First-principles data

rev-vdW-DF2 predicts that a sheet of SnPtS2Se2 (space group P2/m) (3 layers) has an ionization potential (IP) of 5.89 eV.
HSE06@PBE gives a (010)-oriented surface of ZnCd2S2Se (space group Imm2) (4.1 Å thick layer) an ionization potential (IP) of 6.20 eV.
DFT (PBEsol) predicts that a (001)-oriented surface of ScNaSi2O6 (space group C2/c) (5.1 Å thick layer) has an ionization potential (IP) of 5.92 eV.
DFT (r2SCAN) gives a (11-20)-oriented surface of H2Cd2O2BrCl (space group P3m1) (9.2 Å thick layer) an ionization potential (IP) of 7.10 eV.
TPSS gives a (110)-oriented surface of InN (space group F-43m) (12.5 Å thick layer) an ionization potential (IP) of 5.05 eV.
PBE+D3 gives a (11-20)-oriented surface of ZnGeN2 (space group R3m) (4.8 Å thick layer) an ionization potential (IP) of 5.47 eV.
DFT (PBEsol) predicts that a (110)-oriented surface of ZrHfO4 (space group I4_1/a) (7.1 Å thick layer) has an ionization potential (IP) of 5.85 eV.
PBE0@PBE predicts that the (010) surface of Al4PAs3 (space group Cm) (4.0 Å film) has an ionization potential (IP) of 6.58 eV.
revPBE predicts that a (11-20)-oriented surface of CuPt-ordered Ga2AsSb (space group R3m) (8.5 Å thick layer) has an ionization potential (IP) of 4.55 eV.
HSE06@PBE predicts that a (100)-oriented surface of Al2GaN2As (space group P2_1) (5.2 Å thick layer) has an ionization potential (IP) of 6.14 eV.
HSE06@PBE gives the (110) surface of ZrSiO4 (space group F-43m) (8.8 Å film) an ionization potential (IP) of 7.17 eV.
DFT (PBEsol) predicts that the (11-20) surface of Zn3S2Se (space group R3m) (3.9 Å film) has an ionization potential (IP) of 6.13 eV.
PBE0@PBE gives the (10-10) surface of wurtzite CdTe (space group P63mc) (8.1 Å film) an ionization potential (IP) of 6.17 eV. Measurements on CdTe (phase not stated) find an ionisation energy of 5.78 eV (photothreshold).
HSE06@PBE gives a (100)-oriented surface of GaRbF4 (space group I-4m2) (14.8 Å thick layer) an ionization potential (IP) of 10.33 eV.
r2SCAN+D3(BJ) predicts that an atomically thin sheet of beta-GaSe (space group P6_3/mmc) (1-layer) has an ionization potential (IP) of 6.06 eV. Experiment gives GaSe (P-6m2) an ionisation energy of 5.4 eV (ultraviolet photoemission in ultrahigh vacuum).
DFT (PBE) predicts that a (11-20)-oriented surface of ZnSiN2 (space group R3m) (4.6 Å thick layer) has an ionization potential (IP) of 5.55 eV.
PBE+D4 gives the (110) surface of zinc-blende CdSe (space group F-43m) (10.8 Å film) an ionization potential (IP) of 5.66 eV. Experiment gives CdSe (wurtzite, P63mc) an ionisation energy of 6.62 eV ((110) face, photothreshold).
optB88-vdW predicts that the (0001) surface of beta-Si3N4 (space group P63/m) (5.8 Å film) has an ionization potential (IP) of 6.30 eV.
DFT (PBE) predicts that a (11-20)-oriented surface of AlBAs2 (space group R3m) (7.4 Å thick layer) has an ionization potential (IP) of 5.11 eV.
hybrid DFT (HSE06) predicts that a (100)-oriented surface of Al4GaSb5 (space group Imm2) (4.4 Å thick layer) has an ionization potential (IP) of 5.56 eV.
RPBE gives a (110)-oriented surface of Ga2PAs (space group Pmc2_1) (6.9 Å thick layer) an ionization potential (IP) of 5.01 eV.
DFT (r2SCAN) predicts that a (110)-oriented surface of rutile (TiO2) (9.7 Å thick layer) has an ionization potential (IP) of 7.70 eV. Experiment gives it an ionisation energy of 8 eV ((110) face).
HSEsol gives a (11-20)-oriented surface of AlGaInAs3 (space group P3m1) (8.2 Å thick layer) an ionization potential (IP) of 5.57 eV.
DFT (PBEsol) gives a (11-20)-oriented surface of GeSi3C3Sn (space group R3m) (6.7 Å thick layer) an ionization potential (IP) of 4.60 eV.